First-principles data

Compound, Symmetry, System, experiment, Theory, Remark, Result
NaNb4O5F, P4/mmm, (001) in-plane biaxial strain of -2%, -, r²SCAN, -, lattice strain Δd/d_0 of the (001) planes 1.125 %
ZrTi3Si8, C222, -1% uniaxial strain along [100], -, GGA-PBEsol, -, average volume per atom 14.3 Å3/atom
YNi2B2C, I4/mmm, -, -, GGA-PBEsol, -, average volume per atom 10.6 Å3/atom
Sn5Si3, P3m1, at 2 GPa, -, GGA-PBE, -, average volume per atom 28.7 Å3/atom
WC-type MoN, P-6m2, -3% biaxial strain in the (10-10) plane, -, r²SCAN, -, density of states N(E) averaged over approximately E_F ± 0.2 eV 0.505 states/eV per atom; average band velocity magnitude at E_F 6.585 10⁵ m/s; strain energy 47.79 meV atom⁻¹; average in-plane stress (σ_xx + σ_yy)/2 (tensile > 0) -26.54 GPa
CdZn3S3Se, P3m1, "+4.5% biaxial strain in the (0001) plane, other dimensions held", -, PET-OMat-S (machine-learned potential), -, lowest Γ-point phonon frequency excluding acoustic modes (imaginary reported as negative) 43.25 cm⁻¹
HfTiO4, Pmn21, (001) in-plane biaxial strain of +2.25%, -, PET-OMAD-S (machine-learned potential), -, average volume per atom 18.6 Å3/atom
ZrRuSi2, Pmn21, -, -, PET-OMat-S (machine-learned potential), without LO-TO splitting, highest Γ-point phonon frequency 394 cm⁻¹
IrTiSi2, Pmn21, -, -, PET-OMat-S (machine-learned potential), -, compression modulus 162 GPa
ScGaN2, P4/mmm, uniaxially strained by -0.8% along [100], -, r²SCAN, -, c 4.419 angstrom; calculated density 5.616 g/cm³; average nearest-neighbor distance ⟨d_NN⟩ 2.185 angstrom; minimum first-shell coordination distance d_min of Ga 2.185 angstrom; longest center-to-vertex distance in the Ga coordination polyhedron 2.210 angstrom; mean transverse normal strain 0.163 %
SiC, P3m1, -, "SiC (cubic, F-43m): smallest direct gap 6.0 eV (300 K)", HSEsol, -, calculated smallest direct gap 3.839 eV
TaVN2, P3m1, -, -, LDA, -, calculated band gap E_g 0.00 eV
Pb3Ta3C4Ge2, P3m1, -, -, rev-vdW-DF2, -, calculated density 9.524 g/cm³; average nearest-neighbor distance ⟨d_NN⟩ 2.224 angstrom; a-axis lattice constant 3.440 angstrom; c 23.10 angstrom; d_avg (Pb site to first-shell neighbours) 2.409 angstrom
GaScO3, Cm, +1.8% shear strain between [001] and [010], -, PET-OMAD-S (machine-learned potential), -, strain energy 0.711 meV atom⁻¹; shearing stress 1.112 GPa
MgAl2O4, Imma, -, -, GGA-PBE, -, calculated band gap E_g 4.55 eV
PbGeCTe, P3m1, -, -, rev-vdW-DF2, -, formation enthalpy 0.34 eV/atom
α-CsSnI3, Pm-3m, uniaxially strained by -0.8% along [001], "unstrained CsSnI3 (Pnma): volume 43.59 Å³/atom (300 K, diffraction)", r²SCAN+SOC, -, average volume per atom 48.4 Å3/atom
Co2Pd, P-3m1, (0001) in-plane biaxial strain of -1%, -, GGA-PBE, -, density of states N(E) averaged over approximately E_F ± 0.2 eV 0.804 states/eV per atom; average band velocity magnitude at E_F 3.981 10⁵ m/s; spin polarisation near the Fermi level -57.07 %; largest local spin magnetic moment μ_spin 1.788 μ_B
NaFe2As2, I4/mmm, -, -, GGA-PBE, -, formation enthalpy -0.23 eV/atom
NiO, P4/nmm, -, "NiO (Fm-3m): formation enthalpy -240.1 kJ/mol (powder, tabulated thermochemical value)", vdW-DF-C09, -, formation enthalpy -0.68 eV/atom
PbAl2TiO6, P4/mmm, in the PbAl2HfO6 lattice, -, GGA-PBEsol, -, calculated band gap E_g 0.55 eV
Rb2PNO6, Pm, -, -, GGA-PBEsol, -, average distance from the Rb site to its 12 nearest neighbors 3.148 angstrom
SnPbGe2Se4, Pm, -, -, LDA, -, average volume per atom 24.1 Å3/atom
V2Fe3CoGa2, R3m, -, -, MACE-MPA-0 (machine-learned potential), -, shear modulus (VRH average) 92.83 GPa; E_VRH 240.6 GPa; elastic stiffness c11 355.9 GPa; elastic stiffness c12 133.3 GPa; elastic stiffness c13 99.98 GPa; elastic stiffness c33 388.1 GPa